Computed values

Q: What does PET-OMat-S (machine-learned potential) give for NbFeN2 (P-4m2)?
A: The atomic volume is 12 Å³ per atom.

Task: estimate the r2SCAN+rVV10 result for hexagonal La2BeSb2Te (P-6m2).
Answer: ΔHf -0.8 eV atom⁻¹

Task: estimate the DFT (PBE) result for rhombohedral Au4BaP2 (R-3m).
Answer: atomic volume 21 Å³ per atom

Q: What does DFT-LDA give for monoclinic SnSiGe (Cm)?
A: The computed bandgap energy is 0.0 eV.

Q: What does MACE-MPA-0 (machine-learned potential) give for orthorhombic B4P2AsSb (Pmm2) (+2% uniaxial deformation along [001], cell otherwise fixed) (remark: without LO-TO splitting)?
A: The highest phonon wavenumber at q = 0 (without LO–TO splitting) is 526 1/cm.

Q: What does GLLB-SC give for trigonal ordered Ga0.5Al0.5N (P3m1) (ε_biax = -1.6% in the (0001) plane)?
A: The electron effective mass is 0.29 m₀.

Task: estimate the GFN1-xTB (tight binding) result for In3PAs2 (Imm2) (remark: without LO-TO splitting).
Answer: highest phonon wavenumber at q = 0 (without LO–TO splitting) 326 1/cm

Q: What does r2SCAN meta-GGA give for orthorhombic ordered In0.5Ga0.5Te (I222) (at 4 GPa)?
A: The atomic volume is 27 Å³ per atom.

Q: What does DFT (PBEsol) give for L12 TiCo3 (Pm-3m)?
A: The a is 3.556 angstrom, the mass density is 8.299 g/cm³ and the average nearest-neighbour interatomic distance is 2.514 angstrom.
As measured, it has a = 3.612 Å (295 K).

Task: estimate the HSE06@PBE result for orthorhombic SiSe2 (Ibam).
Answer: computed bandgap energy 2.4 eV
When SiSe2 (phase not stated) is measured, the band gap is 2.4 eV.

Q: What does DFT (PBEsol) give for tetragonal TiPbO2Te (P4mm)?
A: The bulk modulus B is 96 GPa.

Task: estimate the DFT (PBEsol) result for rhombohedral CuNb (R-3m).
Answer: ΔHf 0.3 eV atom⁻¹

Task: estimate the DFT (PBEsol) result for W3GeSi5 (Cm) (+3% uniaxial strain along [010]) (remark: doubtful).
Answer: electronic DOS in a window of about ±0.2 eV centered on the Fermi energy 0.104 states/eV per atom

Q: What does PET-OMat-S (machine-learned potential) give for trigonal Ga4In2As5Sb (P3m1) (ε_[11-20] = -2%, uniaxial)?
A: The atomic volume is 26 Å³ per atom.

Q: What does HSEsol give for low cristobalite (SiO2)?
A: The computed bandgap energy is 7.3 eV.
Measurements on SiO2 (quartz, P3121) find a band gap of 9.0 eV (approximate).

Q: What does MACE-MPA-0 (machine-learned potential) give for tetragonal NbBiSr2O6 (P4/mmm)?
A: The bulk modulus B is 120 GPa.

Task: estimate the rVV10 result for orthorhombic WTe2 (Pnma).
Answer: atomic volume 27 Å³ per atom

Task: estimate the PET-OMat-S (machine-learned potential) result for monoclinic ordered GaP0.875Sb0.125 (Cm).
Answer: bulk modulus B 68 GPa

Q: What does DFT (PBE) give for Nb3Mn4RuC2 (P4/mbm)?
A: The atomic volume is 12 Å³ per atom.

Q: What does DFT-LDA give for tetragonal Hg3Pb2MgS6 (P4/mmm) (remark: doubtful)?
A: The electronic DOS in a window of about ±0.4 eV centered on the Fermi energy is 0.244 states/eV per atom.

Task: estimate the DFT (PBEsol) result for trigonal MgPbS2 (P3m1).
Answer: electron effective mass 0.38 m₀

Task: estimate the DFT (PBE) result for orthorhombic Al4NAs3 (Cmmm).
Answer: electronic DOS in a window of about ±0.2 eV centered on the Fermi energy 0.347 states/eV per atom

Task: estimate the r2SCAN meta-GGA result for trigonal Ta2Nb (P-3m1).
Answer: electronic DOS in a window of about ±0.2 eV centered on the Fermi energy 1.231 states/eV per atom and average Fermi velocity 4.124 10⁵ m/s

Task: estimate the DFT-LDA result for a sheet of Bi3AsSeSTe4 (using the Bi3SbSeSTe4 cell parameters) (remark: doubtful).
Answer: ionization potential (IP) 5.4 eV

Q: What does Stillinger-Weber (force field) give for CdHgSSe (P3m1) (+1.5% uniaxial strain along [11-20])?
A: The atomic volume is 27 Å³ per atom.

Q: What does DFT (PBEsol) give for SrIr2 (Fd-3m) (-1% biaxial strain in the (001) plane)?
A: The mass density is 14.13 g/cm³, the average nearest-neighbour interatomic distance is 2.833 angstrom, the distance from strontium to the closest atom in its first coordination shell is 3.145 angstrom, the d_max from Sr to its first coordination shell is 3.303 angstrom and the ε⊥ (normal to the (001) plane) is 1.204 %.

Task: estimate the DFT (PBE) result for orthorhombic SnV3Nb3Ge (Pmm2) (ε_[010] = -0.8%, uniaxial).
Answer: atomic volume 16 Å³ per atom

Task: estimate the rVV10 result for hexagonal NbCrS4 (P-6m2) (ε_biax = -2.4% in the (0001) plane) (remark: doubtful).
Answer: electronic DOS in a window of about ±0.2 eV centered on the Fermi energy 0.436 states/eV per atom, total energy per atom referenced to zero strain 15.80 meV/atom and avg. in-plane stress (+ = tension) -5.906 GPa

Task: estimate the PW91 result for rutile CrO2 (relaxed from the rutile structure).
Answer: magnetic moment 0.7 μB/atom
Experimentally, it has a saturation moment per atom of 0.677 μB.

Q: What does DFT (PBE) give for Ba2ZrTiO6 (P4/mmm) (+1% uniaxial strain along [001])?
A: The total energy per atom referenced to zero strain is 0.972 meV/atom and the stress along the uniaxial loading direction (positive for tension) is 2.269 GPa.

Q: What does WC give for MoFeCuZn (P4mm)?
A: The magnetic moment is 0.6 μB/atom.

Task: estimate the PET-OMAD-S (machine-learned potential) result for hexagonal ordered Ge0.75Si0.25 (P-6m2).
Answer: atomic volume 22 Å³ per atom